formula  symmetry  method  formation energy [eV per atom]  lab value
Ba3CaPd  Cm  BEEF-vdW  -0.29  -
Zr<sub>5</sub>Al  No. 65  r²SCAN  -0.17  -
Gd<sub>4</sub>AsSe<sub>3</sub>  No. 139  r²SCAN  -2.00  -
DySb  No. 225  r²SCAN  -1.39  -
NaCl-type YSb  -  r²SCAN  -1.40  formation enthalpy = -1.292 eV/atom (powder, high-temperature direct synthesis calorimetry)
Sr2Sc2(B2O5)(BO3)2  P-1  r2SCAN0  -3.23  -
BiBO<sub>3</sub>  No. 14  r2SCAN+rVV10  -2.03  -
CaMg<sub>2</sub>Bi<sub>2</sub>  No. 164  HSE06  -0.68  -